| formula | space group | theory | result | expt. |
|---|---|---|---|---|
| KAuH2O2 | Pm, no. 6 | SevenNet-0 (machine-learned potential) | E_f -0.83 eV/atom | - |
| rock-salt hafnium nitride | Fm-3m, no. 225 | LDA | average DOS within approximately ±0.2 eV of the Fermi level 0.292 states/eV per atom; mean magnitude of the group velocity on the Fermi surface 11.28 10⁵ m/s; Voigt–Reuss–Hill shear modulus 180.9 GPa; Hill-averaged Young's modulus 454.3 GPa; c11 697.5 GPa; c12 116.6 GPa | shear modulus = 174 GPa (rock salt), Young's modulus = 498 GPa (rock salt, orientation average from single-crystal elastic constants), C11 = 679 GPa (295 K, neutron scattering), C12 = 119 GPa (295 K, neutron scattering) |